Computed values

Q: What does DFT-PBEsol give for C3Si (P-4m2, #115) ((001)-plane biaxial strain: -1%) (remark: without LO-TO splitting)?
A: The maximum zone-center phonon frequency (no LO-TO splitting) is 1067 cm-1.

Task: estimate the PBE+D3 result for ordered Cd0.5Hg0.5Se (P3m1, #156) (remark: without LO-TO splitting).
Answer: maximum zone-center phonon frequency (no LO-TO splitting) 181 cm-1

Task: estimate the PET-MAD-S 1.6 (machine-learned potential) result for ordered Zr1.5Hf1.5N4 (Imm2, #44) (remark: without LO-TO splitting).
Answer: maximum zone-center phonon frequency (no LO-TO splitting) 804 cm-1

Q: What does DFT-PBE give for ordered Cd0.5Zn0.5S (P-4m2, #115) (remark: without LO-TO splitting)?
A: The maximum zone-center phonon frequency (no LO-TO splitting) is 293 cm-1.

Q: What does PET-OMAD-S (machine-learned potential) give for InN3ScY (I4mm, #107) ((100)-plane biaxial strain: -2%) (remark: without LO-TO splitting)?
A: The maximum zone-center phonon frequency (no LO-TO splitting) is 620 cm-1.

Task: estimate the PET-OMAD-S (machine-learned potential) result for WGeSi (Pmc21) (remark: without LO-TO splitting).
Answer: maximum zone-center phonon frequency (no LO-TO splitting) 435 cm-1

Q: What does DFT-r2SCAN give for AsCNb2 MAX phase (remark: without LO-TO splitting)?
A: The maximum zone-center phonon frequency (no LO-TO splitting) is 599 cm-1.

Task: estimate the DFT-PBE result for AsB2N (P-4m2, #115) (cell parameters taken from B2NP) (remark: without LO-TO splitting).
Answer: maximum zone-center phonon frequency (no LO-TO splitting) 899 cm-1

Q: What does PET-OMAD-S (machine-learned potential) give for NbTi3Si2Ge2 (Pmm2) (remark: without LO-TO splitting)?
A: The maximum zone-center phonon frequency (no LO-TO splitting) is 412 cm-1.

Q: What does PET-OMat-S (machine-learned potential) give for Rb5CuSe3 (P-62m) (+1% biaxial strain in the (11-20) plane) (remark: without LO-TO splitting)?
A: The maximum zone-center phonon frequency (no LO-TO splitting) is 160 cm-1.

Q: What does DFT-PBEsol give for a sheet of Pb2SSe (remark: doubtful; without LO-TO splitting)?
A: The maximum zone-center phonon frequency (no LO-TO splitting) is 249 cm-1.

Q: What does PBEsol+D3(BJ) give for zinc-blende AlP (remark: without LO-TO splitting)?
A: The maximum zone-center phonon frequency (no LO-TO splitting) is 447 cm-1.
Experimentally, AlP (F-43m) has a zone-centre TO phonon of 54.6 meV (300 K).

Task: estimate the PET-MAD-S 1.6 (machine-learned potential) result for PbSiBi2 (P3m1) (remark: without LO-TO splitting).
Answer: maximum zone-center phonon frequency (no LO-TO splitting) 242 cm-1

Q: What does DFT-PBE give for GeSiTa (I4mm, #107) (remark: doubtful: differences from other cells or methods may come from unequal k-meshes, smearings or other settings; without LO-TO splitting)?
A: The maximum zone-center phonon frequency (no LO-TO splitting) is 290 cm-1.

Q: What does optB88-vdW give for TiNbAl2 (Fm-3m) (remark: without LO-TO splitting)?
A: The maximum zone-center phonon frequency (no LO-TO splitting) is 290 cm-1.

Q: What does DFT-PBE give for AgCl6Cs2In double perovskite (Fm-3m, #225) (remark: without LO-TO splitting)?
A: The maximum zone-center phonon frequency (no LO-TO splitting) is 255 cm-1.
In the lab, it shows a highest zone-centre phonon of 298 cm⁻¹ (powder, Raman spectroscopy).

Task: estimate the CHGNet 0.3.0 (machine-learned potential) result for ordered In0.75Ga0.25Se (I-42m, #121) (remark: without LO-TO splitting).
Answer: maximum zone-center phonon frequency (no LO-TO splitting) 177 cm-1

Task: estimate the MACE-MPA-0 (machine-learned potential) result for Ni6BSn2 (P-62m) (remark: without LO-TO splitting).
Answer: maximum zone-center phonon frequency (no LO-TO splitting) 494 cm-1

Task: estimate the PET-MAD-S 1.6 (machine-learned potential) result for Pb2CaMoO6 (Fm-3m) (remark: without LO-TO splitting).
Answer: maximum zone-center phonon frequency (no LO-TO splitting) 850 cm-1

Q: What does DFT-PBEsol give for merenskyite (PdTe2) (uniaxial [1-100] strain of +1%) (remark: without LO-TO splitting)?
A: The maximum zone-center phonon frequency (no LO-TO splitting) is 184 cm-1.

Q: What does MACE-MPA-0 (machine-learned potential) give for zinc-blende GaAs (F-43m) (+4.5% shear strain between [110] and [001]) (remark: without LO-TO splitting)?
A: The maximum zone-center phonon frequency (no LO-TO splitting) is 251 cm-1.
Experiment gives unstrained GaAs (F-43m) a highest zone-centre phonon of 269 cm⁻¹ (far-infrared ellipsometry).

Q: What does PET-OMAD-S (machine-learned potential) give for Sn2GeSi3N8 (Pm) (remark: without LO-TO splitting)?
A: The maximum zone-center phonon frequency (no LO-TO splitting) is 985 cm-1.

Q: What does optB88-vdW give for 1T-PtSe2 (P-3m1) (-3% biaxial strain in the (0001) plane) (remark: doubtful: it relaxed to a cell whose proportions differ from the given one's by over 8%; without LO-TO splitting)?
A: The maximum zone-center phonon frequency (no LO-TO splitting) is 223 cm-1.

Task: estimate the MACE-MPA-0 (machine-learned potential) result for Ga2BAs3 (Imm2) (-1% biaxial strain in the (010) plane) (remark: without LO-TO splitting).
Answer: maximum zone-center phonon frequency (no LO-TO splitting) 390 cm-1